Calculated properties

At the r2SCAN+D3(BJ) level, CuAu-ordered CuAlSe2 (P-4m2) shows an average volume per atom of 21.1 A^3/atom. As measured, CuAlSe2 (I-42d) has a volume of 21.54 Å³/atom (diffraction).
According to PET-MAD-S 1.6 (machine-learned potential), Cd₂HgSeTe₂ (Cm, monoclinic) (remark: without LO-TO splitting) has a highest Γ-point phonon frequency of 169 1/cm.
At the HISS level, chalcopyrite ZnGeSb₂ shows an average volume per atom of 28.1 A^3/atom.
According to DFT (r2SCAN), HfZr₂PbO₈ (I-42m, tetragonal) (at 10 GPa) (remark: without LO-TO splitting) has a highest Γ-point phonon frequency of 709 1/cm.
At the HISS level, Rh₃NiGa₂ (P-3m1, trigonal) shows a magnetization M of 0.33 μ_B/atom.
At the DFT (r2SCAN) level, LiInSSe (I2₁2₁2₁, orthorhombic) (uniaxially strained by +1.5% along [100]) shows a strain-induced change in total energy of 0.431 meV atom⁻¹ and a uniaxial tensile stress (negative in compression) of 0.384 GPa.
At the DFT-PBEsol level, ordered Hg₀.₂₅Zn₀.₇₅Se (P3m1, trigonal) (remark: doubtful: the gap is so narrow that the bands may be inverted) shows a hole effective mass (harmonic mean over directions) of 0.111 m_0.
At the DFT (r2SCAN) level, rhombohedral barium titanium oxide (at 10 GPa) (remark: doubtful: two programs disagree under PBEsol) shows a minimum first-shell distance around Ti of 1.966 Å.
At the hybrid DFT (HSE06) level, TiZrIn (P6₃/mmc, hexagonal) shows a bulk modulus K of 111 GPa.
According to rVV10, Hf₂ZrS₃Te₃ (P3m1, trigonal) has a density of states N(E) averaged over approximately EF ± 0.2 eV of 0.294 states/eV per atom, a G_VRH of 19.72 GPa, a modulus of elasticity (Hill average) of 49.23 GPa, an elastic stiffness constant C11 of 90.57 GPa, an elastic stiffness constant C12 of 19.62 GPa and an elastic stiffness constant C13 of 13.41 GPa.
At the DFT (r2SCAN) level, B4AlSb3As2 (Imm2) (+1.5% uniaxial strain along [001]) (remark: without LO-TO splitting) shows a highest Γ-point phonon frequency of 605 1/cm.
At the DFT (r2SCAN) level, Na₂Pb₂S₃ (C2/m, monoclinic) (uniaxially strained by -0.75% along [001]) shows a cell length a of 14.04 Å, a lattice parameter b of 4.311 Å, a c-axis length of 7.040 Å, a mass per unit volume of 4.613 g/cm3, a nearest-neighbor distance averaged over all atoms of 2.681 Å and a minimum first-shell distance around S of 2.666 Å.
According to GLLB-SC, In2AlN3 (P3m1) (-3% biaxial strain in the (0001) plane) has a theoretical energy gap of 1.00 eV.
According to DFT-PBEsol, La2ZrScGe2 (Immm) has an E_f of -0.69 eV/atom.
According to DFT (r2SCAN), TiSnO₄ (I-4m2, tetragonal) has a theoretical minimum direct band gap of 3.139 eV.
According to DFT (r2SCAN), Mg₂La₂Ag₃AuAl₂ (C2, monoclinic) has an E_f of -0.40 eV/atom.